We ran SCAN on La2Pt3ZnSn4 in No. 115 and found that its calculated energy gap is 0.00 eV.
When HfZrWIr in F-43m is calculated with HSE06, the calculated energy gap is 0.00 eV.
We ran r2SCAN on Zr8CrFe2Pt in No. 21 and found that its calculated energy gap is 0.00 eV.
When the (100) surface of KLiS in P4/nmm (4.3 Å film) is calculated with HISS, the calculated energy gap is 3.03 eV.
We ran r²SCAN+SOC on a SrIrGe3(100) slab in No. 107 (d_slab = 13.3 Å) and found that its calculated energy gap is 0.00 eV.
We ran r2SCAN on a KNi2Sb2P2(100) slab in No. 71 (d_slab = 9.4 Å) and found that its calculated energy gap is 0.00 eV.
We ran HSE06+D3(BJ) on Al2Ga2TeSeS2 in No. 8 and found that its calculated energy gap is 1.88 eV.
We ran HISS on ZrNi5B2 in No. 71 and found that its calculated energy gap is 0.00 eV.
We ran r2SCAN on the (001) surface of Sc2ZrN3 in Immm (14.3 Å film) and found that its calculated energy gap is 0.00 eV.
We ran HSE06 on a LaRuFeP2(100) slab in No. 119 (d_slab = 7.8 Å) and found that its calculated energy gap is 0.00 eV.
When the (10-11) surface of CaMg3 in P63/mmc (15.7 Å film) is calculated with HISS, the calculated energy gap is 0.00 eV.
When a TiW2(001) slab in No. 139 (d_slab = 14.2 Å) is calculated with WC, the calculated energy gap is 0.00 eV.
We ran HSE06 on BaAuAs in No. 63 and found that its calculated energy gap is 0.00 eV.
When In3SbS6 in No. 11 is calculated with r2SCAN, the calculated energy gap is 1.89 eV.
When Ag3PS3 in R3c is calculated with HSE06, the calculated energy gap is 2.12 eV.
We ran LDA on the (11-20) surface of TiSiC2 in P3m1 (9.7 Å film) and found that its calculated energy gap is 0.89 eV.
We ran r2SCAN on a SnZnGe2O6(010) slab in No. 15 (d_slab = 10.2 Å) and found that its calculated energy gap is 2.37 eV.
We ran HSE06 on a SnGeBi2Se5(010) slab in No. 8 (d_slab = 8.7 Å) and found that its calculated energy gap is 0.77 eV.
When Fr3Y2LuS6 in No. 12 is calculated with HISS, the calculated energy gap is 3.39 eV.
When Ga2SeTe2 in No. 8 is calculated with r2SCAN, the calculated energy gap is 1.48 eV. In experiments on Ga2SeTe2 (defect zincblende, vacancies without long-range order, F-43m), the band gap is 1.27 eV (optical transmission and reflectance).
We ran r2SCAN on a LaIrPdGa2(100) slab in No. 129 (d_slab = 8.5 Å) and found that its calculated energy gap is 0.00 eV.
When Yb2O2Se (ytterbium oxyselenide) in No. 164 is calculated with LDA (VWN)+SOC, the calculated energy gap is 0.00 eV.
When MoSiGe in No. 153 is calculated with HSE03, the calculated energy gap is 0.37 eV.
When a film, in (001) orientation, of BaCaSn (thickness ~10 Å, Mg replacing the outermost Ba atoms) is calculated with HSE06, the calculated energy gap is 0.43 eV.